formula & symmetry & system & observed & theory & remark & result \\
\hline
Hf2CrIn & P4/mmm & +1.6% [100] uniaxial strain & - & OFR2 & - & density of states within about 0.2 eV of the Fermi level 0.652 states/eV per atom; mean Fermi velocity 3.228 10⁵ m/s; energy relative to the unstrained cell 1.736 meV/atom; uniaxial stress, positive in tension 2.079 GPa \\
ScZr2N3 & P-3m1 & - & - & r2SCAN & - & formation energy -2.1 eV/atom \\
BaPd & P6_3/mmc & - & - & r2SCAN & without LO-TO splitting & highest zone-center phonon frequency 156 cm-1 \\
NiCu4 & I4/m & (001) in-plane biaxial strain of +1.2% & - & EAM (force field) & - & energy relative to the unstrained cell 1.359 meV/atom; mean in-plane stress, positive in tension 1.483 GPa \\
Ir2Ag5 & C2/m & - & - & r2SCAN & - & volume 17 Å³/atom \\
Cd3ZnSTe3 & R3m & (11-20) in-plane biaxial strain of -1.5% & - & r2SCAN & - & lowest optical phonon at the zone centre (negative if imaginary) 23.72 cm⁻¹ \\
MgTiIrIn & F-43m & - & - & LDA & - & hole mass (harmonic mean over directions) 0.707 m_e; shear modulus (Hill average) 44.82 GPa; Young's modulus (Hill average) 122.9 GPa; elastic constant C11 180.5 GPa; elastic constant C12 147.4 GPa \\
ZnHfN2 & I-42d & (001) in-plane biaxial strain of +2.4% & - & PBEsol & - & static dielectric constant 12 \\
InAl5N6 & P31m & on the lattice of GaAl5N6 & - & HSE06 & - & calculated band gap 4.8 eV \\
Ca2Co3Au & R-3m & (10-10) in-plane biaxial strain of +1% & - & CHGNet 0.3.0 (machine-learned potential) & - & lowest optical phonon at the zone centre (negative if imaginary) -80.93 cm⁻¹ \\
NbWSSe3 & P3m1 & (0001) in-plane biaxial strain of +1.6%, no out-of-plane cell relaxation & - & HSEsol & - & calculated band gap 0.0 eV \\
MgCd2ZnO4 & P3m1 & - & - & r2SCAN & - & lattice constant a 3.394 Å; lattice constant c 11.21 Å; density 5.622 g/cm³; mean distance to the nearest neighbour 2.038 Å \\
Sn3Ge3Se2Te4 & Cm & at 3 GPa & - & r2SCAN+rVV10 & - & longest distance from Ge to its first shell of neighbours 3.007 Å; change in volume -6.773 % \\
SnZnSe2 & R3m & - & - & rev-vdW-DF2 & - & density 5.162 g/cm³; mean distance to the nearest neighbour 2.561 Å; lattice constant a 3.988 Å; mean distance from the Se site to its 3 nearest neighbours 2.561 Å \\
BaMg2PAs & P3m1 & - & - & vdW-DF3-opt1 & - & volume 26 Å³/atom \\
Nb3Ni & Pm-3n & - & - & PET-OMat-S (machine-learned potential) & - & bulk modulus 175 GPa \\
SrPt3Si2 & P6/mmm & in the unit cell of SrPt3Ga2 & - & HSE06 & without LO-TO splitting & highest zone-center phonon frequency 292 cm-1 \\
orthorhombic osmium diboride & - & (001) in-plane biaxial strain of -2% & unstrained OsB2 (orthorhombic, Pmmn): band gap 0 eV (metallic, no gap) & TPSS & - & calculated band gap 0.0 eV \\
Ag3AsSe4 & P-43m & -2.4% biaxial strain in the (111) plane, other dimensions held & - & r2SCAN+D3(BJ) & doubtful & density of states within about 0.2 eV of the Fermi level 0.349 states/eV per atom \\
orthorhombic beryllium silicon nitride & - & (001) in-plane biaxial strain of -0.8% & - & PBEsol & - & static dielectric constant 9 \\
ScZrN2 & P4/mmm & -1.5% [110] uniaxial strain & - & PET-OMAD-S (machine-learned potential) & - & volume 11 Å³/atom \\
GaAlIn2Sb4 & Cm & - & - & r2SCAN & - & mean electron effective mass 0.03 m_e \\
SbSeS & Cm & - & - & PET-MAD-S 1.6+D3(BJ) (machine-learned potential) & - & shear modulus (Hill average) 12.92 GPa; Young's modulus (Hill average) 32.86 GPa; highest zone-centre vibration of the computed cell 361.1 cm⁻¹; Poisson's ratio (Hill average) 0.272 \\
InHfF5 & Imm2 & - & - & PBEsol & - & mean electron effective mass 0.70 m_e \\
Mg3Ta2NbN6 & C2/m & - & - & PET-OMat-S (machine-learned potential) & - & formation energy -1.1 eV/atom \\
Al3In5 & Amm2 & - & - & vdW-DF-C09 & - & volume 23 Å³/atom \\
Ca4Pt2FeNiN2 & I4/mmm & (001) in-plane biaxial strain of +1.6% & - & r2SCAN & - & strain normal to the (001) plane -0.502 % \\
Mg5ZnTe6 & P-31m & -2% [0001] uniaxial strain & - & HSE06 & - & lattice constant a 7.282 Å; lattice constant c 6.653 Å; density 5.177 g/cm³; mean distance to the nearest neighbour 2.927 Å; shortest distance from Zn to its first shell of neighbours 2.912 Å; longest distance from Zn to its first shell of neighbours 2.912 Å \\
columbium & Fddd & - & - & PBEsol+DMFT & - & largest lasting moment of a d shell in the paramagnet 0.096 μB; largest instantaneous moment of a d shell 1.739 μB; mass enhancement of the quasiparticles 1.114 \\
FeNi5Zn2C2 & I4/mmm & - & - & PET-OMat-S (machine-learned potential) & - & transverse speed of sound in a polycrystal 3.118 km/s; elastic Debye temperature 474.1 K \\
EuCa2Zn2 & Cmmm & - & - & HSE06 & - & density of states within about 0.2 eV of the Fermi level 0.652 states/eV per atom; spin polarisation near the Fermi level 10.82 %; largest spin moment on one atom 7.108 μB \\
Cs2TeO4 & I4/mmm & - & - & r2SCAN+D3(BJ) & - & hole mass (harmonic mean over directions) 1.705 m_e \\